First-principles data

## InSe (C2/m), -3% uniaxial strain along [001]
r2SCAN+D3(BJ) results
remark: doubtful: it relaxed to a cell whose proportions differ from the given one's by over 8%; without LO-TO splitting
highest-frequency Γ mode without LO–TO splitting: 220 1/cm
observed: unstrained InSe (γ (3R), R3m): highest zone-centre phonon 225 cm⁻¹ (single crystal, A1 nonpolar mode, Raman scattering)

## Sc3Ti3Ru2Al4 (I4/mmm, tetragonal), +6.75% shear, axes [100] and [001]
DFT (PBEsol) results
remark: without LO-TO splitting
highest-frequency Γ mode without LO–TO splitting: 369 1/cm

## Al4Se3S2 (C2/m, monoclinic)
DFT (PBEsol) results
remark: without LO-TO splitting
highest-frequency Γ mode without LO–TO splitting: 361 1/cm

## Sr3MgAg2 (P4/mmm, tetragonal)
DFT (PBEsol) results
remark: without LO-TO splitting
highest-frequency Γ mode without LO–TO splitting: 166 1/cm

## RuNiAl2 (Cmmm, orthorhombic)
DFT (PBEsol) results
remark: without LO-TO splitting
highest-frequency Γ mode without LO–TO splitting: 445 1/cm

## chalcopyrite CuTlTe2, (001) biaxial strain, ε∥ = -1.5%, ε⊥ = 0
DFT (PBEsol) results
remark: without LO-TO splitting
highest-frequency Γ mode without LO–TO splitting: 197 1/cm

## Mo2IrRh (P4/mmm, tetragonal), (001) biaxial strain, ε∥ = +2.4%, ε⊥ = 0
DFT (PBEsol) results
remark: without LO-TO splitting
highest-frequency Γ mode without LO–TO splitting: 179 1/cm

## anatase (titania), +1.6% uniaxial deformation along [001], cell otherwise fixed
DFT (PBEsol) results
remark: without LO-TO splitting
highest-frequency Γ mode without LO–TO splitting: 612 1/cm
observed: unstrained TiO2 (anatase, I41/amd): highest zone-centre phonon 639 cm⁻¹ (powder, Raman)

## Sn4SSeTe2 (R3m), on the lattice of Pb4SSeTe2
r2SCAN meta-GGA results
remark: without LO-TO splitting
highest-frequency Γ mode without LO–TO splitting: 183 1/cm

## PbF3 (Fm-3m, cubic)
r2SCAN meta-GGA results
remark: without LO-TO splitting
highest-frequency Γ mode without LO–TO splitting: 506 1/cm

## V5Au (Cmmm, orthorhombic)
HSE06 hybrid DFT results
remark: without LO-TO splitting
highest-frequency Γ mode without LO–TO splitting: 320 1/cm

## GaAlB2As4 (Amm2)
DFT-LDA results
remark: without LO-TO splitting
highest-frequency Γ mode without LO–TO splitting: 615 1/cm